When the Ti$_{2}$Nb$_{3}$HfC$_{6}$(100) surface [C2/m] (19.9 Å film) is calculated with GGA-PBEsol, the surface energy is 1.82 J/m2.
When the (100) surface of In2GaN3 [Cmc21] (15.6 Å film) is calculated with LDA, the ionization energy is 5.52 eV.
When AlScLu$_{5}$LaO$_{12}$ [Cm] is calculated with r²SCAN, the energy of formation is -3.73 eV/atom.
When the ordered ZnS$_{0.5}$Te$_{0.5}$(11-20) surface [P3m1] (8.1 Å film) is calculated with HSE06, the electron affinity is 3.02 eV.
When a thin (100)-oriented layer of Al$_{2}$O$_{3}$ (about 12 Å thick, with Ga for the outermost Al) is calculated with GGA-PBEsol, the mean distance to the nearest neighbour is 1.799 Å, the height between the outermost atoms is 9.748 Å and the distance from a replaced site to the nearest atom of the rest of the film is 1.915 Å.
We ran GGA-PBEsol on a neutral Sb interstitial in Zr3Ni3Sb4 [I-43d] (40-atom cell, from the pure elements) and found that its defect formation energy is 4.48 eV.
When B substituting for Si in Ge3Si [Pmn21] (1 in 8) is calculated with GGA-PBEsol, the calculated gap between filled and empty levels is 0.000 eV.
When the (010) surface of Nb2AsP [Imm2] (3.4 Å film) is calculated with LDA (remark: doubtful: it includes the strain energy of another functional's geometry), the surface energy is 2.25 J/m2.
When v$_\text{Si}^{0}$ (site 3 of 4) in GeSi$_{2}$ [P-1] (24-atom cell) is calculated with TPSS, the calculated gap between filled and empty levels is 0.000 eV.
When NiPdSi$_{2}$ [Pmn2$_{1}$] is calculated with r²SCAN, the lattice constant a is 3.386 Å, the lattice constant b is 5.387 Å, the lattice constant c is 5.890 Å, the density is 6.839 g/cm³, the mean distance to the nearest neighbour is 2.339 Å and the shortest distance between two atoms is 2.337 Å.
We ran HSEsol on an ultrathin sheet of WSSe [P-3m1] (2 layers) and found that its calculated band gap is 1.89 eV. In experiments on WSSe (P3m1), the optical gap is 1.89 eV (film, 1 layer, 4 K, reflectance contrast and photoluminescence).
We ran GGA-PBEsol on the YSeH(11-20) surface [P-6m2] (9.5 Å film) and found that its electron affinity is 3.13 eV.
We ran LDA on a thin (001)-oriented layer of CoO (about 12 Å thick) (remark: not the ground state) and found that its net moment is 1.38 μB/atom.
We ran rev-vdW-DF2 on As$_\text{Te}$ (site 4 of 5) in Ge$_{2}$BiSbTe$_{5}$ [R3m] (5% As) and found that its lattice constant a is 4.226 Å, its lattice constant c is 53.82 Å, its mean distance from the doped site to its 3 nearest neighbours is 2.774 Å and its change in volume per atom is -1.412 %.
We ran HSE06 on Li$_\text{Ge}$ (next to 2 Se and 1 Te) in a sheet of ordered GeSe$_{0.75}$Te$_{0.25}$ (1 in 16) (remark: doubtful: the k-mesh, or the interpolation on it, may be too coarse) and found that its calculated widest gap near the Fermi level is 0.757 eV, its net spin moment of the cell is 1 μB and its largest spin moment on one atom is 0.139 μB.
We ran GGA-PBE on Mn$_\text{Ru}$ in PtRu$_{2}$ [Immm] (1 in 18) and found that its lattice constant a is 2.723 Å, its lattice constant b is 3.823 Å, its lattice constant c is 8.271 Å, its mean distance from the doped site to its 12 nearest neighbours is 2.720 Å and its change in volume per atom is -0.284 %.
When ordered AuAl$_{1.25}$Ga$_{0.75}$ [P-43m] is calculated with GGA-PBE, the volume is 18.8 Å³/atom.
We ran GGA-PBE on GaInO$_{3}$ [Cm] and found that its lattice constant a is 12.89 Å, its lattice constant b is 3.271 Å and its lattice constant c is 6.133 Å.
We ran GGA-PBE on a neutral Ru vacancy (next to 1 Ge, 6 Ru and 6 Si) in Ru4GeSi3 [R3] (32-atom cell, from the pure elements) and found that its defect formation energy is 1.48 eV.
We ran HSE06@PBE on the (11-20) surface of MgSiN2 [R3m] (4.6 Å film) and found that its electron affinity is 3.38 eV.
When a neutral N vacancy (next to 1 In and 5 Sc) in Sc5In2N7 [C2/m] (42-atom cell) is calculated with GGA-PBE, the mean outward shift of the defect site's first shell of neighbours is 0.060 Å and the largest shift of a host atom is 0.236 Å.
We ran r²SCAN on MnHgO$_{3}$ [Pm-3m] and found that its largest spin moment on one atom is 2.430 μB.
We ran WC on Pd$_{3}$Mn$_{3}$SiGe$_{2}$ [P-62m] (remark: doubtful: it includes the strain energy of another functional's geometry) and found that its energy of mixing from MnPdGe and MnPdSi in the P-62m structure is -12.51 meV/atom.
When the SiO$_{2}$(100) surface [Pna2$_{1}$] (10.3 Å film) is calculated with HSE06, the calculated band gap is 3.81 eV. Experimentally, bulk SiO2 (phase not stated) has a band gap of 8.6 eV (bulk).